Simulation summary

Task: estimate the PBE+D3(BJ) result for Li2Mg2BiAs in Pmm2.
Answer: density of states within about 0.4 eV of the Fermi level 0.136 states/eV per atom

Task: estimate the rev-vdW-DF2 result for Ti2Pt3Se10 in P-3m1.
Answer: density of states within about 0.4 eV of the Fermi level 0.294 states/eV per atom

Q: What does LAK give for a neutral fluorine self-interstitial (F_i) in lithium hexafluoroarsenate(V) (LiAsF6) in R-3 (32-atom cell, from the pure elements) (remark: doubtful: it includes the strain energy of another functional's geometry)?
A: The defect formation energy is 0.96 eV.

Experiment gives the (110) surface of GaP (F-43m) an electron affinity of 3.74 eV ((110) face, photoemission ionisation energy less the band gap).
Q: What does PBEsol give for a (110)-oriented surface of zincblende gallium(III) phosphide in F-43m (9.6 Å film)?
A: The electron affinity is 4.46 eV.

Q: What does PET-MAD-S 1.6 (machine-learned potential) give for In4AsP2Sb in P-42m?
A: The shear modulus (Hill average) is 25.22 GPa, the Young's modulus (Hill average) is 65.89 GPa, the highest zone-centre vibration of the computed cell is 290.6 cm⁻¹, the energy of mixing from In4P3Sb and In4As3Sb in the P-43m structure is 0.371 meV/atom, the Poisson's ratio (Hill average) is 0.306 and the Vickers hardness (empirical estimate) is 3.809 GPa.

Q: What does r2SCAN+D3(BJ) give for a (001) thin film of MgAg2 (about 10 Å thick ({0001} on the underlying hexagonal axes), with Hg for the outermost Ag) (remark: doubtful: the cells may differ in a second way, such as a distortion that only some of them made, so their differences needn't come from the stated change)?
A: The density of states within about 0.2 eV of the Fermi level is 0.321 states/eV per atom.

Q: What does LDA give for a two-dimensional (2D) nanosheet of HfZrV2S3Se5 (remark: doubtful: it includes the strain energy of another functional's geometry)?
A: The energy of formation is -1.06 eV per atom.

Q: What does r2SCAN+rVV10 give for a (010)-oriented surface of W3GeSi5 in Fmm2 (13.8 Å film) (remark: doubtful: it includes the strain energy of another functional's geometry)?
A: The surface energy is 2.78 J/m².

Q: What does PBE+D3(BJ) give for substitutional niobium on the tantalum site (NbTa) in TaWS4 in P-6m2 (under +1% of biaxial strain in the (0001) plane, 1 in 4)?
A: The density of states within about 0.4 eV of the Fermi level is 0.334 states/eV per atom.

Task: estimate the r²SCAN result for a neutral aluminum antisite on the gallium site (AlGa) in GaAlSbAs in R3m (28-atom cell).
Answer: mean outward shift of the defect site's first shell of neighbours 0.008 Å and largest shift of a host atom 0.021 Å

Task: estimate the PET-MAD-S 1.6+D3(BJ) (machine-learned potential) result for antimony monophosphide (SbP) in P21 (remark: doubtful: it relaxed to a cell whose proportions differ from the given one's by over 8%).
Answer: highest zone-centre vibration of the computed cell 306.8 cm⁻¹

Q: What does LDA give for rutile VO2 in P42/mnm?
A: The net moment is 0.32 μB per atom.

Task: estimate the PET-OMAD-S (machine-learned potential) result for Ta substituting for W in WMoO6 in P4mm (1 in 4).
Answer: substitution energy -0.85 eV

Task: estimate the PET-OMat-S+D3(BJ) (machine-learned potential) result for a sheet of Bi2BrI5 in Cm (4 layers).
Answer: cleavage energy 0.19 J/m²

Task: estimate the SevenNet-l3i5 (machine-learned potential) result for substitutional cadmium on the antimony site (CdSb) (5-fold site) in SrCu2Sb2 in Cmme (1 in 12).
Answer: substitution energy 0.70 eV

Q: What does PBE give for the (11-20) surface of CdHgSTe in P3m1 (8.7 Å film) (remark: doubtful: it includes the strain energy of another functional's geometry)?
A: The surface energy is 0.08 J/m².